Simulation summary

MgZnPb$_2$Br$_8$ (space group C2/m, #12) (-1.5% uniaxial strain along [010]) was studied in rVV10, where its lowest ω$_{opt}$(Γ) (< 0 if imaginary) equals 27.71 cm-1.
Within r2SCAN meta-GGA, CSi$_2$ (space group I$\bar{4}$m2, #119) is found to have a compression modulus of 156 GPa.
Zr$_2$TaN$_3$ (space group Immm, #71) was studied in HISS, where its volume per atom equals 11.3 Å³ per atom.
Within BEEF-vdW, ZrVCu (space group Imma, #74) (remark: doubtful: it includes the strain energy of another functional's geometry) is found to have an E$_{form}$ of 0.02 eV per atom.
Within HSE06 hybrid DFT, monoclinic Ba$_2$BiSbO$_6$ is found to have a calculated band-gap energy of 2.86 eV.
Within DFT (PBEsol), KMgCuS$_2$ (space group P2/c, #13) is found to have a volume per atom of 23.0 Å³ per atom.
Nb$_2$Ta$_3$V (space group R$\bar{3}$m, #166) was studied in r²SCAN+D3(BJ)-ATM, where its D(E) averaged from about 0.4 eV below to about 0.4 eV above E$_F$ equals 1.144 states/eV per atom and its ΔH$_{mix}$ relative to NbV$_2$ (Fd$\bar{3}$m) and NbTa$_2$ (Fd$\bar{3}$m) equals 1.046 meV per atom.
TiCu$_2$Ir (space group Fm$\bar{3}$m, #225) was studied in HSE06 hybrid DFT, where its volume per atom equals 13.3 Å³ per atom.
LiScSn$_2$O$_6$ (space group R3, #146) was studied in PET-OMat-S (machine-learned potential), where its lowest ω$_{opt}$(Γ) (< 0 if imaginary) equals 148.8 cm-1.
double perovskite barium magnesium tungstate (space group Fm$\bar{3}$m, #225) was studied in PET-OMAD-S+D3(BJ) (machine-learned potential), where its volume per atom equals 12.9 Å³ per atom. Measurements on it find a volume of 13.35 Å³/atom (diffraction).
Within DFT (PBEsol), magnesium boron nitride (space group P6$_3$/mmc, #194) (-3% biaxial strain in the (0001) plane) is found to have a volume per atom of 11.8 Å³ per atom. Measurements on unstrained Mg3BN3 (P63/mmc) find a volume of 12.46 Å³/atom (diffraction).
Within BLYP+D3(BJ), CaO$_4$Br$_2$ (space group Ccce, #68) is found to have a static dielectric constant of 7.0.
Within GAM, CdHgSTe (space group Pmm2, #25) is found to have a volume per atom of 32.9 Å³ per atom.
NaLiSeO$_4$ (space group I$\bar{4}$, #82) was studied in r2SCAN meta-GGA, where its volume per atom equals 14.7 Å³ per atom.
CaYPd$_4$Mg$_2$ (space group P$\bar{6}$m2, #187) was studied in SCAN, where its calculated band-gap energy equals 0.00 eV.
Within M06-SX, SrMgO$_2$ (space group P3$_1$21, #152) is found to have a calculated band-gap energy of 4.99 eV.
In$_2$AlGaSe$_4$ (space group Cm, #8) was studied in DFT (PBEsol), where its harmonic average of the effective mass of holes over crystal directions equals 0.486 mₑ, its polycrystalline shear modulus in the Voigt-Reuss-Hill approximation equals 14.95 GPa, its aggregate Young's modulus Y (VRH) equals 37.26 GPa, its maximum phonon frequency at Γ (simulation cell) equals 386.3 cm-1, its ΔH$_{mix}$ relative to InAlSe$_2$ (Cm) and InGaSe$_2$ (Cm) equals 0.680 meV per atom and its Poisson's ratio (Hill) equals 0.246.
TaNi (space group P4/mmm, #123) was studied in WC (remark: without LO-TO splitting), where its highest-frequency Γ mode without LO–TO splitting equals 242 cm-1.
Within BLYP, NbRh7 (space group Fm-3m) is found to have an E$_{form}$ of -0.24 eV per atom.
Within DFT-LDA, BaPt$_2$Cu$_3$ (space group P6/mmm, #191) is found to have a volume per atom of 16.9 Å³ per atom.
Within PET-MAD-S 1.6+D3(BJ) (machine-learned potential), Mg$_2$PH (space group R$\bar{3}$m, #166) is found to have a C44 of 13.49 GPa, a Poisson's ratio (Hill) of 0.286, a v$_L$ (polycrystal) of 7.009 km/s, a polycrystalline shear wave velocity of 3.837 km/s and a Debye temperature derived from elastic moduli of 468.4 K.
Within DFT-LDA, TiPt6Pd (space group P4/mmm) is found to have a D(E) averaged from about 0.2 eV below to about 0.2 eV above E$_F$ of 0.943 states/eV per atom.
La$_2$AuAg$_3$ (space group Pmm2, #25) was studied in OFR2, where its E$_{form}$ equals -0.45 eV per atom.
GeBi2SeTe3 (space group R3m) (+1.2% biaxial strain in the (11-20) plane) was studied in r²SCAN+rVV10, where its unit-cell parameter a equals 4.297 Å, its cell parameter along the c axis equals 42.10 Å, its crystal density equals 7.114 g cm⁻³, its average nearest-neighbor distance equals 2.958 Å, its minimum distance from Ge to its nearest neighbors equals 2.827 Å and its longest Ge–neighbour distance in the first coordination sphere equals 3.259 Å.
Cs3TaSeTe3 (space group R3m) was studied in r2SCAN meta-GGA, where its crystal density equals 4.539 g cm⁻³, its average nearest-neighbor distance equals 2.899 Å, its unit-cell parameter a equals 13.14 Å, its cell parameter along the c axis equals 7.641 Å and its ⟨d⟩ from the Cs site to its 5 NNs equals 3.816 Å.
HfPt4Se9Te (space group P3m1) (+0.8% biaxial strain in the (0001) plane) was studied in HSE06+D3(BJ), where its calculated band-gap energy equals 0.00 eV.
Al$_3$PAs$_2$ (space group I$\bar{4}$m2, #119) (+2% biaxial strain in the (001) plane, other dimensions held) was studied in M05-2X, where its calculated direct band gap equals 4.480 eV.
Within PET-OMAD-S (machine-learned potential), magnesium tantalum vanadium arsenide (Mg4TaVAs6) (space group Cm) is found to have a compression modulus of 51 GPa.
Within r2SCAN meta-GGA, NaRbKSb (space group F$\bar{4}$3m, #216) is found to have an average electron effective mass of 0.11 mₑ.
Within DFT (PBEsol), orthorhombic lanthanum tantalate (-1% uniaxial strain along [010]) is found to have a total energy per atom referenced to zero strain of 0.474 meV per atom and an axial stress under uniaxial loading (tensile positive) of -1.123 GPa.
Within PBEsol+U, LuCoF$_6$ (space group R$\bar{3}$, #148) is found to have a magnetic moment per atom of 0.50 μB per atom.
Within DD-RSH-CAM, RbTaSCl4 (space group C2) is found to have a calculated band-gap energy of 4.76 eV.